Formula & Space group & Case & measured & Method & Remark & Result \\
\hline
NiAsO$_3$(0001) & P$\bar{3}$1m, trigonal & against: GaAs & - & r2SCAN+U & - & IE (semilocal DFT) 6.04 eV; semilocal EA 3.64 eV \\
ScGeTe3 & R-3 & (11-20) surface & - & r2SCAN+rVV10 & - & IE (semilocal DFT) 5.70 eV; semilocal EA 5.00 eV \\
aluminium telluride(001) & Pmmn, orthorhombic & - & - & r2SCAN+rVV10 & - & IE (semilocal DFT) 4.65 eV; semilocal EA 3.85 eV \\
alpha-tin(II) sulfide(100) & Pnma, orthorhombic & - & ionisation energy = 4.87 eV (orthorhombic (GeS-type, Pnma), (100) face, XPS secondary cut-off), electron affinity = 3.78 eV (orthorhombic (GeS-type, Pnma), (100) face, photoemission plus optical absorption) & r2SCAN+rVV10 & - & IE (semilocal DFT) 4.57 eV; semilocal EA 3.60 eV \\
Ba$_3$VO$_6$(110) & Cmc2$_1$, orthorhombic & atoms: as cut, against: InP & - & r²SCAN & from the mean of two faces 0.3 eV apart & IE (semilocal DFT) 4.42 eV; semilocal EA 3.83 eV; E$_{CBM}$ − E$_{CBM}$(InP) at the semi-local DFT level 0.51 eV; hole barrier ΔE$_v$ from InP with a semi-local functional -0.95 eV; lower of the electron and hole injection barriers from InP in non-hybrid DFT -0.95 eV \\
Pr$_2$Te$_4$O$_{11}$(101) & C2/c, monoclinic & against: InP & - & r²SCAN & 4f levels left out & IE (semilocal DFT) 5.78 eV; semilocal EA 1.84 eV \\
cesium tetrafluoroberyllate(010) & Pnma, orthorhombic & - & - & r2SCAN+rVV10 & - & IE (semilocal DFT) 7.85 eV; semilocal EA -0.11 eV \\
LiCN & Pnma & (011) surface & - & r²SCAN & - & IE (semilocal DFT) 7.84 eV; semilocal EA 1.71 eV \\
orthorhombic barium disilicide(010) & - & - & BaSi2 (Pnma): electron affinity = 3.2 eV (film) & r²SCAN & - & IE (semilocal DFT) 3.96 eV; semilocal EA 2.95 eV \\
barium tritelluride(110) & P$\bar{4}$2$_1$m, tetragonal & - & - & r2SCAN+rVV10 & - & IE (semilocal DFT) 3.42 eV; semilocal EA 2.32 eV \\
Mg2ZnO3 & P-3m1 & (10-12) surface, atoms: as cut & - & r2SCAN+rVV10 & - & IE (semilocal DFT) 4.96 eV; semilocal EA 1.05 eV \\
bismuth indate(110) & Pna2$_1$, orthorhombic & atoms: as cut, against: GaAs & - & r²SCAN & - & IE (semilocal DFT) 5.22 eV; semilocal EA 1.76 eV; E$_{CBM}$ − E$_{CBM}$(GaAs) at the semi-local DFT level 2.39 eV; hole barrier ΔE$_v$ from GaAs with a semi-local functional 0.11 eV; lower of the electron and hole injection barriers from GaAs in non-hybrid DFT 0.11 eV \\